First-principles data

With rev-vdW-DF2, we obtain for NaLuS2 (sodium lutetium sulfide) in R-3m (+3% biaxial strain in the (0001) plane) a strain energy per atom of 13.66 meV atom⁻¹ and a mean biaxial stress (tension positive) of 3.573 GPa.
Calculations on RhOsFeGe in F-43m with DFT (PBEsol) yield an elastic stiffness c12 of 217.0 GPa, an elastic stiffness c44 of 111.1 GPa, a largest local spin magnetic moment μ_spin of 2.985 μB, a polycrystalline Poisson's ratio ν (Hill average) of 0.354, a longitudinal sound speed in the polycrystalline material of 5.219 km/s and a S-wave velocity of the polycrystalline material of 2.484 km/s.
With r2SCAN meta-GGA, we obtain for A-type yttrium oxide in P-3m1 (+0.8% biaxial strain in the (0001) plane) an εs of 19. Experiment gives unstrained Y2O3 (cubic, Ia-3) a static permittivity of 15.
Calculations on AlSbSiS in P3m1 with PBEsol on HSE06 bands + spin-orbit coupling yield a spherically averaged electron mobility μn (300 K) of 57.94 cm²/Vs, an electron mobility perpendicular to the c axis at 300 K of 55.54 cm²/Vs, a c-axis electron mobility μn (300 K) of 62.75 cm²/Vs, a directionally averaged hole mobility at 300 K of 310.2 cm²/Vs and a μh in the basal plane at 300 K of 465.1 cm²/Vs.
Calculations on C38-type manganese aluminum germanide (at 5 GPa) with DFT (PBEsol) yield a N(E) within ~0.2 eV of EF of 0.546 states/eV per atom, a spin polarization near EF of -50.40 % and a largest local spin magnetic moment μ_spin of 1.762 μB. In the lab, MnAlGe (P4/nmm) at ambient pressure shows an ordered moment of 1.4 μB (powder, for Mn, neutron diffraction).
Calculations on ordered PbS0.6Se0.4 in Immm with DFT-LDA (remark: doubtful: the gap is so narrow that the bands may be inverted) yield an orientationally averaged effective hole mass (harmonic average) of 0.091 m0.
With DFT-LDA, we obtain for alpha-gallium oxide in R-3c a V/N of 10 Å3/atom. In experiments on Ga2O3 (C2/m), the volume is 10.44 Å³/atom (273 K, diffraction).
With r2SCAN meta-GGA, we obtain for Li2RbKTe2 in P4mm an εs of 8.
With DFT (PBEsol), we obtain for MgKSbCl6 in P312 (remark: without LO-TO splitting) a top zone-centre optical mode of 292 cm-1.
Calculations on SrPbCu2O2S2 in P3m1 with r2SCAN+rVV10 (remark: without LO-TO splitting) yield a top zone-centre optical mode of 510 cm-1.
With r2SCAN meta-GGA, we obtain for Zn4La2SrBaSi4 in C2/m a N(E) within ~0.4 eV of EF of 0.398 states/eV per atom, an ω_max(Γ) of the simulation cell of 315.1 cm-1 and a mixing energy relative to BaLaZn2Si2 and SrLaZn2Si2 in the P-3m1 structure of 4.727 meV atom⁻¹.
Calculations on ordered W0.5Mo0.5Rh in Pmm2 with HSE06 hybrid DFT yield a N(E) within ~0.2 eV of EF of 0.601 states/eV per atom.